{"compound": "ordered Cd0.25Hg0.25Zn0.5Te", "space_group": "Amm2", "method": "TASK", "calculated width of the largest electronic gap close to E_F [eV]": 1.183, "calculated gap between the highest occupied and lowest unoccupied levels [eV]": 1.183}
{"compound": "ordered YSc2.5In0.5N4", "space_group": "P4/mmm", "system": "neutral In-on-Sc antisite (site 2 of 2), 32 atoms per supercell", "method": "DFT (PBEsol)", "calculated width of the largest electronic gap close to E_F [eV]": 0.482, "calculated gap between the highest occupied and lowest unoccupied levels [eV]": 0.482}
{"compound": "Ag4Br3I", "space_group": "I-42m", "system": "neutral I vacancy, 32-atom cell", "experiment": "undoped AgBr0.75I0.25 (alloy, Fm-3m): band gap = 2.45 eV (4.2 K, analysis of the indirect optical absorption edge)", "method": "RS-DDH", "remark": "doubtful: the cell, or its vacuum, may be too small for this result", "calculated width of the largest electronic gap close to E_F [eV]": 1.371}
{"compound": "stannite copper zinc germanium sulfide", "space_group": "I-42m", "system": "B substitutional on Ge, 1/4 substitution", "experiment": "undoped Cu2ZnGeS4 (stannite, I-42m): band gap = 2.25 eV (300 K, direct)", "method": "BEEF-vdW", "calculated width of the largest electronic gap close to E_F [eV]": 0.623, "calculated gap between the highest occupied and lowest unoccupied levels [eV]": 0.000}
{"compound": "ordered Si0.5Ge0.25Sn0.25", "space_group": "P-4m2", "system": "P substitutional on Sn, 1/8 substitution", "method": "HSE06 hybrid DFT", "calculated width of the largest electronic gap close to E_F [eV]": 0.712, "calculated gap between the highest occupied and lowest unoccupied levels [eV]": 0.000}
{"compound": "reidite (zirconium silicate)", "system": "Cu substitutional on Si, 1/4 substitution", "experiment": "undoped ZrSiO4 (body-centred tetragonal, I41/amd): band gap = 6.5 eV (approximate experimental value)", "method": "r2SCAN meta-GGA", "calculated width of the largest electronic gap close to E_F [eV]": 3.889, "calculated gap between the highest occupied and lowest unoccupied levels [eV]": 0.192}
{"compound": "Sn2Pb3MgTe6", "space_group": "P-1", "system": "S substitutional on Te (next to 3 Pb and 3 Sn), 1/18 substitution", "method": "HSE06 hybrid DFT", "calculated width of the largest electronic gap close to E_F [eV]": 1.052, "calculated gap between the highest occupied and lowest unoccupied levels [eV]": 1.052}
{"compound": "Ba3NaSbO6", "space_group": "R-3c", "system": "neutral O monovacancy, 44 atoms per supercell", "method": "r2SCAN meta-GGA", "calculated width of the largest electronic gap close to E_F [eV]": 2.420, "calculated gap between the highest occupied and lowest unoccupied levels [eV]": 2.420}
{"compound": "Al5Ga2N7", "space_group": "C2/m", "system": "O substitutional on N (next to 4 Al and 2 Ga), 1/21 substitution", "method": "HSE06 hybrid DFT", "calculated width of the largest electronic gap close to E_F [eV]": 4.049, "calculated gap between the highest occupied and lowest unoccupied levels [eV]": 0.000}
{"compound": "K2TaNbO6", "space_group": "Cm", "system": "Ti substituting for Nb, 1 in 4", "experiment": "undoped KTa0.5Nb0.5O3 (alloy): band gap = 3.6 eV", "method": "HSE06 hybrid DFT", "calculated width of the largest electronic gap close to E_F [eV]": 3.221, "calculated gap between the highest occupied and lowest unoccupied levels [eV]": 0.000, "maximum local spin moment [Bohr magnetons]": 0.102}
{"compound": "In3Sc3YN7", "space_group": "Cm", "system": "Hg substitutional on In (site 2 of 3), 1/9 substitution", "method": "DFT-LDA", "calculated width of the largest electronic gap close to E_F [eV]": 1.296, "calculated gap between the highest occupied and lowest unoccupied levels [eV]": 0.000}
{"compound": "Zr3Ge2SiN8", "space_group": "Imm2", "system": "Nb substitutional on Zr (6-fold site), 1/6 substitution", "method": "HSE03", "remark": "doubtful", "calculated width of the largest electronic gap close to E_F [eV]": 0.974}
{"compound": "Al5As4Sb", "space_group": "Imm2", "system": "neutral Li interstitial, 30-atom cell", "method": "DFT-LDA", "calculated width of the largest electronic gap close to E_F [eV]": 0.759, "calculated gap between the highest occupied and lowest unoccupied levels [eV]": 0.000}
{"compound": "Ba3Sb2P", "space_group": "P-62m", "system": "Sn substitutional on Sb, Sn doping level: 8.33%", "method": "r2SCAN meta-GGA", "calculated width of the largest electronic gap close to E_F [eV]": 0.221, "calculated gap between the highest occupied and lowest unoccupied levels [eV]": 0.000}
{"compound": "ordered AlP0.75As0.25", "space_group": "Pmm2", "system": "neutral As-on-P antisite (site 1 of 2), 32 atoms per supercell", "method": "HSE06 hybrid DFT", "calculated width of the largest electronic gap close to E_F [eV]": 2.019, "calculated gap between the highest occupied and lowest unoccupied levels [eV]": 2.019}
{"compound": "Rb2Se5", "space_group": "C2/m", "system": "neutral Rb monovacancy, 28 atoms per supercell", "method": "r2SCAN meta-GGA", "calculated width of the largest electronic gap close to E_F [eV]": 1.226, "calculated gap between the highest occupied and lowest unoccupied levels [eV]": 0.000}
{"compound": "SnScF5", "space_group": "C2/c", "system": "neutral native Sc interstitial, 28 atoms per supercell", "method": "HSE06 hybrid DFT", "calculated width of the largest electronic gap close to E_F [eV]": 2.297, "calculated gap between the highest occupied and lowest unoccupied levels [eV]": 1.155, "total magnetic moment per cell [Bohr magnetons]": 1, "maximum local spin moment [Bohr magnetons]": 0.165}
{"compound": "ordered In0.4Ga0.4Al0.2N", "space_group": "Cm", "system": "neutral O interstitial, 30 atoms per supercell", "method": "LAK", "calculated width of the largest electronic gap close to E_F [eV]": 1.648, "calculated gap between the highest occupied and lowest unoccupied levels [eV]": 1.648}
{"compound": "ordered Si0.5Ge1.5N2O", "space_group": "P1", "system": "neutral N monovacancy (site 4 of 4), 30 atoms per supercell", "method": "HSE06 hybrid DFT", "calculated width of the largest electronic gap close to E_F [eV]": 1.794, "calculated gap between the highest occupied and lowest unoccupied levels [eV]": 1.445, "total magnetic moment per cell [Bohr magnetons]": 1, "maximum local spin moment [Bohr magnetons]": 0.255}
{"compound": "Al2InP2As", "space_group": "Cm", "system": "neutral Al monovacancy (next to 2 As and 2 P), 36 atoms per supercell", "method": "r2SCAN meta-GGA", "calculated width of the largest electronic gap close to E_F [eV]": 1.088, "calculated gap between the highest occupied and lowest unoccupied levels [eV]": 0.027}
{"compound": "tin monoxide", "space_group": "Pca2_1", "system": "Sb substitutional on Sn, 1/16 substitution", "experiment": "undoped SnO (P4/nmm): band gap = 0.7 eV (indirect, approximate)", "method": "HSE06 hybrid DFT", "calculated width of the largest electronic gap close to E_F [eV]": 2.038, "calculated gap between the highest occupied and lowest unoccupied levels [eV]": 0.000}
{"compound": "Ga4P3As", "space_group": "Cc", "system": "N substituting for P (site 1 of 3), 1 in 12", "experiment": "GaP0.75As0.25 (alloy, F-43m): band gap = 2.12 eV (300 K, indirect, single-crystal epitaxial film, optical measurement)", "method": "HSE06 hybrid DFT", "calculated width of the largest electronic gap close to E_F [eV]": 0.826, "calculated gap between the highest occupied and lowest unoccupied levels [eV]": 0.826}
{"compound": "Ba4Ta2O9", "space_group": "P63/m", "system": "Ca substituting for Ta, 1 in 4", "method": "HSE06 hybrid DFT", "remark": "doubtful: the run may have ended in a false, metastable or unconverged electronic or spin state", "calculated width of the largest electronic gap close to E_F [eV]": 1.951, "calculated gap between the highest occupied and lowest unoccupied levels [eV]": 0.503, "total magnetic moment per cell [Bohr magnetons]": 1, "maximum local spin moment [Bohr magnetons]": 0.321}
{"compound": "CaBa2S3", "space_group": "P-3m1", "system": "As substitutional on S (next to 3 Ba and 3 Ca), 1/12 substitution", "method": "HSE06 hybrid DFT", "remark": "doubtful", "calculated width of the largest electronic gap close to E_F [eV]": 1.080}
{"compound": "ZrHf2S4Se2", "system": "nanosheet", "method": "DFT (PBEsol)", "calculated width of the largest electronic gap close to E_F [eV]": 0.802, "calculated gap between the highest occupied and lowest unoccupied levels [eV]": 0.802}
{"compound": "ilmenite-type zinc metasilicate", "system": "Mg substitutional on Zn, 1/14 substitution", "method": "DD-RSH-CAM", "calculated width of the largest electronic gap close to E_F [eV]": 7.956, "calculated gap between the highest occupied and lowest unoccupied levels [eV]": 7.956}
{"compound": "BiRaO2I", "space_group": "C2/c", "system": "F substitutional on O, 1/12 substitution", "method": "r2SCAN meta-GGA", "calculated width of the largest electronic gap close to E_F [eV]": 2.107, "calculated gap between the highest occupied and lowest unoccupied levels [eV]": 1.031}
{"compound": "ordered Hg0.2Zn0.8S0.6Te0.4", "space_group": "Cm", "method": "DFT (PBEsol)", "calculated width of the largest electronic gap close to E_F [eV]": 0.647, "calculated gap between the highest occupied and lowest unoccupied levels [eV]": 0.647}
{"compound": "hexagonal gallium nitride", "system": "Sb substitutional on Ga, 1/18 substitution", "experiment": "undoped GaN (P63mc): band gap = 3.39 eV (bulk)", "method": "SCAN+rVV10", "calculated width of the largest electronic gap close to E_F [eV]": 1.192, "calculated gap between the highest occupied and lowest unoccupied levels [eV]": 1.192}
{"compound": "magnesium aluminate", "space_group": "I4_1/amd", "method": "HSE06 hybrid DFT", "calculated width of the largest electronic gap close to E_F [eV]": 7.217, "calculated gap between the highest occupied and lowest unoccupied levels [eV]": 7.217}
{"compound": "HfS2Cl2", "system": "nanosheet", "method": "DFT-LDA", "calculated width of the largest electronic gap close to E_F [eV]": 1.691, "calculated gap between the highest occupied and lowest unoccupied levels [eV]": 1.691}
{"compound": "β-potassium silanide", "space_group": "Pnma", "system": "neutral native H interstitial, 40 atoms per supercell", "method": "PBE0", "calculated width of the largest electronic gap close to E_F [eV]": 1.841, "calculated gap between the highest occupied and lowest unoccupied levels [eV]": 1.841, "total magnetic moment per cell [Bohr magnetons]": 1, "maximum local spin moment [Bohr magnetons]": 0.102}